According to DFT-r2SCAN, trigonal InGaAlAs₃ (P3m1) has a calculated width of the largest electronic gap close to EF of 0.615 eV and a calculated E_LUMO − E_HOMO of 0.615 eV. At the DFT-HSE06 level, a neutral W vacancy defect in a sheet of WS₂ (periodic cell with 36 atoms) shows a calculated width of the largest electronic gap close to EF of 0.964 eV and a calculated E_LUMO − E_HOMO of 0.751 eV. According to PBE0@PBE, a neutral Mg vacancy in Mg2NCl (R-3m) (28-atom cell) has a calculated width of the largest electronic gap close to EF of 2.994 eV, a calculated E_LUMO − E_HOMO of 1.304 eV, a net magnetic moment of the simulation cell (spin only) of 2 Bohr magnetons and a largest atomic spin magnetic moment of 0.155 Bohr magnetons. At the r2SCAN+D3(BJ) level, As substituting for Se (site 2 of 3) in W2Mo2S5Se3 (P3m1) (1 in 9) shows a calculated width of the largest electronic gap close to EF of 0.415 eV and a calculated E_LUMO − E_HOMO of 0.000 eV. At the PBE0@PBE level, an isolated sheet of WSeTe shows a calculated width of the largest electronic gap close to EF of 2.659 eV and a calculated E_LUMO − E_HOMO of 2.659 eV. At the HSE06@PBE level, a neutral O vacancy defect (site 4 of 4) in monoclinic Y₂TaNbO₈ (C2) (periodic cell with 24 atoms) shows a calculated width of the largest electronic gap close to EF of 3.558 eV and a calculated E_LUMO − E_HOMO of 2.037 eV. At the r2SCAN+D3(BJ) level, monoclinic ordered Mg₀.₅Zn₀.₅O (Cm) (-1.5% in-plane biaxial strain, (101̄0)-oriented (pseudocubic {211})) shows a calculated width of the largest electronic gap close to EF of 2.190 eV and a calculated E_LUMO − E_HOMO of 2.190 eV. Measurements on Mg0.5Zn0.5O (alloy) find a band gap of 4.5 eV (film, metastable solid solution). At the r2SCAN+D3(BJ) level, rutile GeO2 (P42/mnm) shows a calculated width of the largest electronic gap close to EF of 2.603 eV and a calculated E_LUMO − E_HOMO of 2.603 eV. When it is measured, the band gap is 4.68 eV (rutile, 10 K, optical absorption). According to r2SCAN+rVV10, F replacing O (site 3 of 3) in orthorhombic CrO₃ (Ama2) (1 out of 24) has a calculated width of the largest electronic gap close to EF of 1.653 eV and a calculated E_LUMO − E_HOMO of 0.207 eV. In experiments on undoped CrO3 (Ama2), the optical gap is 2.0 eV (crystalline). At the PW91 level, monoclinic Al₃PSb₂ (Cm) shows a calculated width of the largest electronic gap close to EF of 0.917 eV and a calculated E_LUMO − E_HOMO of 0.917 eV. According to DFT-HSE06, C replacing N in baddeleyite-type TaNO (1 out of 8) has a calculated width of the largest electronic gap close to EF of 1.264 eV, a calculated E_LUMO − E_HOMO of 1.025 eV, a net magnetic moment of the simulation cell (spin only) of 0.999 Bohr magnetons and a largest atomic spin magnetic moment of 0.281 Bohr magnetons. Experimentally, undoped TaNO (P21/c) has a band gap of 2.5 eV. At the HSE06@PBE level, a neutral Te vacancy defect (3-fold site) in triclinic ordered Sb₂Se₁.₅Te₁.₅ (P1̄) (periodic cell with 30 atoms) shows a calculated width of the largest electronic gap close to EF of 0.337 eV and a calculated E_LUMO − E_HOMO of 0.337 eV. Measurements on undoped Sb2Se1.5Te1.5 (alloy) find an optical gap of 0.09 eV (optical properties). At the PBE0 level, Pb replacing Sn in hexagonal ordered Si₀.₅Sn₀.₅ (P6̄m2) (25% Pb-doped) shows a calculated width of the largest electronic gap close to EF of 1.100 eV and a calculated E_LUMO − E_HOMO of 1.100 eV. At the r2SCAN+rVV10 level, Te replacing Se (site 5 of 7) in triclinic ordered HfS₀.₂₅Se₁.₇₅ (P1) (1 out of 14) shows a calculated width of the largest electronic gap close to EF of 0.514 eV and a calculated E_LUMO − E_HOMO of 0.514 eV. According to r2SCAN+D3(BJ), a neutral Ge vacancy defect in cubic Ca₂Ge (periodic cell with 48 atoms) (remark: doubtful: the moment doesn't fit the electron count, so bands are partly filled on this k-mesh) has a calculated width of the largest electronic gap close to EF of 0.487 eV and a calculated E_LUMO − E_HOMO of 0.000 eV. At the DFT (LDA) level, triclinic BiSb₃S₃Te₃ (P1) shows a calculated width of the largest electronic gap close to EF of 0.393 eV and a calculated E_LUMO − E_HOMO of 0.393 eV. According to DFT-PBEsol, Cd6ZnS7 (P1) has a calculated width of the largest electronic gap close to EF of 1.086 eV and a calculated E_LUMO − E_HOMO of 1.086 eV. At the DFT-HSE06 level, cubic ordered Na₀.₂₅Li₀.₇₅H (Pm3̄m) shows a calculated width of the largest electronic gap close to EF of 4.470 eV and a calculated E_LUMO − E_HOMO of 4.470 eV. According to HSE06@PBE, a neutral Ge vacancy defect in monoclinic GeSi₂O₆ (C2) (periodic cell with 36 atoms) has a calculated width of the largest electronic gap close to EF of 3.687 eV, a calculated E_LUMO − E_HOMO of 1.095 eV, a net magnetic moment of the simulation cell (spin only) of 4 Bohr magnetons and a largest atomic spin magnetic moment of 0.537 Bohr magnetons. According to HSE06@PBE, a neutral Te vacancy defect in triclinic Pb₄S₂SeTe (P1̄) (periodic cell with 32 atoms) has a calculated width of the largest electronic gap close to EF of 0.452 eV and a calculated E_LUMO − E_HOMO of 0.452 eV. At the PBE+D3(BJ) level, monoclinic Se₅S (C2) shows a calculated width of the largest electronic gap close to EF of 0.687 eV and a calculated E_LUMO − E_HOMO of 0.687 eV. At the PBE0 level, ScAlO3 (R32) shows a calculated width of the largest electronic gap close to EF of 7.060 eV and a calculated E_LUMO − E_HOMO of 7.060 eV. At the DFT-PBE level, Si replacing As in enargite Cu₃AsS₄ (1 out of 4) shows a calculated width of the largest electronic gap close to EF of 1.169 eV and a calculated E_LUMO − E_HOMO of 0.000 eV. When undoped Cu3AsS4 (Pmn21) is measured, the band gap is 1.24 eV. According to HSEsol, 4H-Ge has a calculated width of the largest electronic gap close to EF of 0.587 eV and a calculated E_LUMO − E_HOMO of 0.587 eV.